{"formula": "Ruddlesden–Popper La2Ag2Ti3O10", "case": "at 2.5 GPa", "xc": "DFT (LDA)", "calculated smallest direct gap [eV]": 1.857}
{"formula": "half-Heusler TiCoSb", "xc": "B3LYP", "calculated smallest direct gap [eV]": 2.910}
{"formula": "BiScO3", "sg": "R3c", "xc": "SevenNet-0 (machine-learned potential)", "volume [Å³ per atom]": 14.1, "measured": "BiScO3 (C2): volume = 13.73 Å³/atom (diffraction)"}
{"formula": "Ag2PbGeO4", "sg": "P-3m1", "xc": "PBE+D3(BJ)", "remark": "doubtful: it includes the strain energy of another functional's geometry", "formation energy [eV per atom]": -0.62}
{"formula": "Ba2SnGeS4", "case": "atomically thin sheet", "xc": "HSE06@PBE", "remark": "doubtful", "electron affinity [eV]": 2.06}
{"formula": "TiVHg", "sg": "I4mm", "case": "on the lattice of ScVHg", "xc": "DFT-PBEsol", "net magnetic moment [μB per atom]": 0.19}
{"formula": "GeSb2S4", "sg": "R-3m", "xc": "DFT-r2SCAN", "density of states within about 0.2 eV of the Fermi level [states/eV per atom]": 0.351}
{"formula": "CuAu-type In0.5Ga0.5As", "case": "-0.75% biaxial strain in the (001) plane", "xc": "PBE+D3(BJ)", "volume [Å³ per atom]": 25.7}
{"formula": "Fe3Ni6GeSi2", "sg": "P-3m1", "xc": "AM05", "density of states within about 0.4 eV of the Fermi level [states/eV per atom]": 1.017, "spin polarisation near the Fermi level [%]": -53.28, "largest spin moment on one atom [μB]": 2.651}
{"formula": "NiZnGa2", "sg": "P-3m1", "case": "at 6 GPa", "xc": "DFT-PBEsol", "density of states at the Fermi level [states/eV per atom]": 0.466, "mean Fermi velocity [10⁵ m/s]": 8.399}
{"formula": "NiAs-type ScTe", "sg": "P63/mmc", "case": "+1% biaxial strain in the (0001) plane", "xc": "PET-OMat-S (machine-learned potential)", "energy relative to the unstrained cell [meV/atom]": 1.014, "mean in-plane stress, positive in tension [GPa]": 0.638}
{"formula": "ordered CdS0.5Se0.5", "sg": "P4/nmm", "xc": "DFT (LDA)", "remark": "doubtful: it includes the strain energy of another functional's geometry", "formation energy [eV per atom]": -0.51}